First-principles data

rock-salt ScN (space group Fm-3m) / DFT-PBEsol / cell volume per atom: 11 Å³/atom; vs measured: volume = 11.46 Å³/atom (diffraction)
YRhC (space group P42/mmc), on the lattice of YCoC / DFT-HSE06 / DOS within ~0.2 eV of E_F: 0.378 states/eV per atom / arithmetic mean of the Voigt and Reuss shear moduli: 69.42 GPa / Young's modulus (Voigt–Reuss–Hill average): 183.9 GPa / C11: 522.7 GPa / C12: 78.08 GPa / C13: 96.73 GPa
PbMgSn2S4 (space group Cmmm) / DFT-r2SCAN / heat of formation: -0.7 eV per atom
Lu2Ni2O7 (space group Fd-3m) / DFT-PBEsol / cell volume per atom: 10 Å³/atom
PSnF7 (space group P-1) / rVV10 / heat of formation: -2.6 eV per atom
CrRu5Si4 (space group P4/mmm) / r²SCAN+rVV10 (remark: not the ground state) / DOS within ~0.2 eV of E_F: 0.265 states/eV per atom / largest atomic spin magnetic moment: 2.591 μ_B
FeGe2 (space group I4/mcm), +4.5% shear strain between [110] and [001] / DFT-r2SCAN (remark: doubtful) / strain energy E_s: 4.714 meV per atom / shear stress: 2.277 GPa
Hf8W (space group I4/mmm) / rev-vdW-DF2 / DOS within ~0.2 eV of E_F: 1.440 states/eV per atom
Ti8SiGeC4S2 (space group Imm2), at 4 GPa / PET-MAD-S 1.6 (machine-learned potential) / cell volume per atom: 12 Å³/atom
Na2SnI4 (space group Cmmm) / DFT-r2SCAN / cell volume per atom: 39 Å³/atom
CdCl2 (space group R-3m) / optB88-vdW / theoretical electronic band gap: 3.3 eV; vs measured: band gap = 6.4 eV (single crystal, near-normal-incidence reflectance)
ScFeC2 (space group P4/nmm) / DFT-HSE06 (remark: doubtful) / heat of formation: -0.2 eV per atom